Calculated properties

BaAg2IrF8 [P2/m, No. 10], +1.5% isotropic strain within the (100) plane; DFT-r2SCAN; electronic DOS in a window of about ±0.4 eV centered on the Fermi energy: 0.378 states/eV per atom; degree of spin polarisation around EF: -53.06 %; maximum spin magnetic moment on a single atom: 0.640 μ_B; elastic strain energy: 1.277 meV per atom; avg. in-plane stress (+ = tension): 1.219 GPa
La3Ni2S6 [I4/mmm], +2.4% biaxial strain in the (001) plane, other dimensions held; DFT-PBEsol; electronic DOS in a window of about ±0.4 eV centered on the Fermi energy: 0.547 states/eV per atom; elastic strain energy: 15.22 meV per atom; avg. in-plane stress (+ = tension): 4.517 GPa
Y9Al3SO2 [P-3m1, No. 164]; HISS; electronic DOS in a window of about ±0.4 eV centered on the Fermi energy: 0.573 states/eV per atom
Sn8SiC7 [P3m1, No. 156], pressurized to 2 GPa; LAK; electronic DOS in a window of about ±0.4 eV centered on the Fermi energy: 0.236 states/eV per atom
TaMo3Se6Te2 [Cm, No. 8], uniaxial [100] strain of +2%, laterally clamped; rev-vdW-DF2; electronic DOS in a window of about ±0.4 eV centered on the Fermi energy: 0.391 states/eV per atom
Au4In3Sn3Sb2 [R3m], +0.5% biaxial strain in the (0001) plane; r2SCAN+SOC; electronic DOS in a window of about ±0.4 eV centered on the Fermi energy: 0.407 states/eV per atom
CrAu4 [I4/m, No. 87], ↑↑ spin arrangement; OFR2; electronic DOS in a window of about ±0.4 eV centered on the Fermi energy: 0.537 states/eV per atom; degree of spin polarisation around EF: 43.48 %; maximum spin magnetic moment on a single atom: 3.643 μ_B [experiment: CrAu4 (Au4X structure, I4/m): ordered moment 3.2 μB (for Cr, literature magnetic measurement)]
Li3NpS4 [Pmmm]; DFT-PBEsol; electronic DOS in a window of about ±0.4 eV centered on the Fermi energy: 0.830 states/eV per atom; degree of spin polarisation around EF: 78.52 %; maximum spin magnetic moment on a single atom: 2.358 μ_B; energy relative to the Fmmm ordering: 99.53 meV per atom
La2Cu2O5 [Pbam, No. 55]; optB88-vdW; electronic DOS in a window of about ±0.4 eV centered on the Fermi energy: 0.247 states/eV per atom
Mo2NbSnS8 [Amm2, No. 38], uniaxial [001] strain of -2.4%, laterally clamped; HSE12; electronic DOS in a window of about ±0.4 eV centered on the Fermi energy: 0.199 states/eV per atom
U3O8 [P-31m, No. 162], strained +1.8% in shear between [1-100] and [11-20]; DFT-PBEsol (remark: doubtful); electronic DOS in a window of about ±0.4 eV centered on the Fermi energy: 1.004 states/eV per atom; degree of spin polarisation around EF: 62.73 %
Mo4Au3O12 [Im-3, No. 204], +2% isotropic strain within the (001) plane; DFT-HSE06; electronic DOS in a window of about ±0.4 eV centered on the Fermi energy: 0.214 states/eV per atom
YLu5Ru4Ni2 [I4/mmm], at 3 GPa; DFT-PBEsol; electronic DOS in a window of about ±0.4 eV centered on the Fermi energy: 0.521 states/eV per atom
CuPbF6 [P-3, No. 147]; DFT-PBEsol (remark: doubtful); electronic DOS in a window of about ±0.4 eV centered on the Fermi energy: 0.225 states/eV per atom; degree of spin polarisation around EF: -46.23 %; maximum spin magnetic moment on a single atom: 0.684 μ_B; energy relative to the R-3 ordering: 24.91 meV per atom
Ru2PdNi3GeSi2 [Amm2, No. 38], Amm2 configuration, 33% heteroatomic pairs; DFT-PBEsol; electronic DOS in a window of about ±0.4 eV centered on the Fermi energy: 0.549 states/eV per atom; relative energy taking the Amm2 atomic ordering with 67% unlike-species pairs as zero: -15.73 meV per atom
BiNi2F9 [P321, No. 150]; rSCAN; electronic DOS in a window of about ±0.4 eV centered on the Fermi energy: 0.194 states/eV per atom; degree of spin polarisation around EF: 65.51 %; maximum spin magnetic moment on a single atom: 1.030 μ_B
ordered Cd2SnS1.5Te1.5 [P3m1, No. 156]; DFT-PBEsol; electronic DOS in a window of about ±0.4 eV centered on the Fermi energy: 0.196 states/eV per atom
Hf4ZrTi3O4 [Cm]; DFT-PBEsol; electronic DOS in a window of about ±0.4 eV centered on the Fermi energy: 0.378 states/eV per atom
ZrTiPd2Si2 [P-4m2], P-4m2 order with 33% unlike pairs; DFT-PBEsol; electronic DOS in a window of about ±0.4 eV centered on the Fermi energy: 0.824 states/eV per atom; relative energy taking the P-4m2 atomic ordering with 100% unlike-species pairs as zero: 516.8 meV per atom
Sn6S5 [C2/m, No. 12], +0.8% uniaxial deformation along [001]; DFT-r2SCAN; electronic DOS in a window of about ±0.4 eV centered on the Fermi energy: 0.268 states/eV per atom; elastic strain energy: 0.188 meV per atom; uniaxial stress (tension positive): 0.249 GPa
Ir2Sn [Pnma, No. 62]; DFT-HSE06; electronic DOS in a window of about ±0.4 eV centered on the Fermi energy: 0.340 states/eV per atom
Ca3SnNb2O9 [P-3m1, No. 164]; PBEsol+SOC; electronic DOS in a window of about ±0.4 eV centered on the Fermi energy: 0.263 states/eV per atom
AuIn2 [Pnma, No. 62], -1% isotropic strain within the (010) plane; SOGGA11; electronic DOS in a window of about ±0.4 eV centered on the Fermi energy: 0.381 states/eV per atom
MgScCuZn [P42/mmc]; DFT-PBEsol; electronic DOS in a window of about ±0.4 eV centered on the Fermi energy: 0.676 states/eV per atom